Computed values

Within rVV10, TaWSe2Te2 (space group P-6m2) is found to have a B_0 of 39 GPa. Within GFN1-xTB (tight binding), In2AlP2As (space group I-4m2) (+1.6% biaxial strain in the (001) plane) (remark: without LO-TO splitting) is found to have a highest-frequency Γ mode without LO–TO splitting of 353 1/cm. CaAg2Se4 (space group I41/a) was studied in HSE06, where its calculated energy gap equals 0.00 eV. Within AK13, Ba4P2O (space group Cmce) (+1% biaxial strain in the (001) plane) is found to have an average high-frequency dielectric constant of 5.934 and a polarization-averaged long-wavelength refractive index of 2.436. Within PET-MAD-S 1.6+D3(BJ) (machine-learned potential), ordered Mg0.125Cd0.5Hg0.375Te (space group No. 156) is found to have a mean atomic volume of 34.5 Å3/atom. Mg4SiGe3N8 (space group P1) was studied in PBEsol, where its average high-frequency dielectric constant equals 4.882 and its polarization-averaged long-wavelength refractive index equals 2.209. Cr2TiNbHf2N6 (space group No. 5) was studied in PBEsol, where its VRH Poisson's ratio equals 0.295, its longitudinal sound velocity v_l (polycrystalline) equals 6.806 km/s, its transverse wave speed c_T in a polycrystalline solid equals 3.668 km/s and its θ_D from the mean sound velocity equals 564.9 K. CuHgTlTe3 (space group No. 8) was studied in r2SCAN (remark: without LO-TO splitting), where its highest-frequency Γ mode without LO–TO splitting equals 165 1/cm. Within PET-MAD-S 1.6 (machine-learned potential), Cs2TiSe3 (space group Cmcm) (-1% biaxial strain in the (010) plane) is found to have a lowest Γ-point phonon frequency excluding acoustic modes (imaginary reported as negative) of 17.93 1/cm. SrTeO4 (space group P2/c) was studied in r2SCAN, where its lowest Γ-point phonon frequency excluding acoustic modes (imaginary reported as negative) equals 46.11 1/cm. Ru5Ge (space group No. 10) was studied in r2SCAN, where its minimum distance from Ge to its nearest neighbors equals 2.672 Å and its distance from germanium to the furthest atom in its first coordination sphere equals 2.780 Å. TaMo7 (space group P4/mmm) was studied in r2SCAN, where its lowest Γ-point phonon frequency excluding acoustic modes (imaginary reported as negative) equals 136.8 1/cm. La3Hf2ScGa6 (space group No. 65) was studied in vdW-DF2, where its electronic density of states near the Fermi level (within about 0.4 eV) equals 0.871 states/eV per atom. MgC2 (space group P42/mnm) (+0.5% biaxial strain in the (001) plane) was studied in HSE06, where its calculated energy gap equals 3.81 eV. Measurements on AgSbSe2 (Fm-3m) find a formation enthalpy of -91 kJ/mol (298 K, EMF). Within BLYP, silver antimony selenide (AgSbSe2) (space group No. 62) (remark: doubtful: it includes the strain energy of another functional's geometry) is found to have an E_form of -0.12 eV per atom. LiTaOsSn (space group F-43m) was studied in PBEsol, where its effective mass of electrons equals 0.42 m_e. Within PBEsol, NbMo5 (space group No. 10) is found to have a mean atomic volume of 15.6 Å3/atom. YScCu2Ge2 (space group No. 156) (same cell size and shape as YScAu2Ge2) was studied in HSE12s+SOC, where its electronic density of states near the Fermi level (within about 0.2 eV) equals 0.130 states/eV per atom. Within PET-OMat-S (machine-learned potential), Ru4Al3Ge (space group No. 123) is found to have a c44 of 88.13 GPa, a VRH Poisson's ratio of 0.300, a longitudinal sound velocity v_l (polycrystalline) of 6.141 km/s, a transverse wave speed c_T in a polycrystalline solid of 3.282 km/s and a θ_D from the mean sound velocity of 456.9 K. MgHg2Be2S5 (space group Imm2) was studied in r2SCAN+SOC, where its calculated energy gap equals 1.19 eV. Mo2CuAl (space group No. 139) was studied in LDA (VWN), where its electronic density of states near the Fermi level (within about 0.2 eV) equals 0.556 states/eV per atom and its avg. Fermi velocity v_F equals 5.215 10⁵ m/s. AlBN2 (space group Cm) (-0.5% biaxial strain in the (010) plane) was studied in r2SCAN+rVV10, where its strain-induced change in total energy equals 0.821 meV/atom and its mean in-plane normal stress in the tension-positive convention equals -2.638 GPa. Within LDA, La2C (space group No. 123) is found to have a mean atomic volume of 25.0 Å3/atom. Within DSH, Zr3GeO8 (space group No. 47) is found to have a calculated energy gap of 4.13 eV. MnNi5 (space group No. 10) was studied in r2SCAN, where its electronic density of states near the Fermi level (within about 0.4 eV) equals 0.765 states/eV per atom, its DOS spin polarization near E_F equals -55.42 % and its max. atomic spin moment m_s equals 3.624 Bohr magnetons. Within r2SCAN, HInSe2 (space group No. 160) is found to have a mean atomic volume of 24.7 Å3/atom. ordered Ta0.75Nb0.25Pd2 (space group No. 12) was studied in AM05, where its E_form equals -0.47 eV per atom. Within r2SCAN, Tl2PtBr5Cl (space group No. 107) (remark: without LO-TO splitting) is found to have a highest-frequency Γ mode without LO–TO splitting of 311 1/cm. Within r2SCAN, ordered In0.6Al0.4As0.6P0.4 (space group No. 160) (remark: without LO-TO splitting) is found to have a highest-frequency Γ mode without LO–TO splitting of 427 1/cm. Within HSE06, SrAlGaGe2 (space group No. 119) is found to have an E_form of -0.32 eV per atom. Within LDA, Ca3Sr3As4P2 (space group P-62m) is found to have a mean atomic volume of 26.2 Å3/atom. In the lab, PbO (P4/nmm) shows a smallest direct gap of 2.84 eV (300 K, optical absorption). α-lead(II) oxide was studied in evGW0@r2SCAN, where its calculated direct band gap equals 2.677 eV.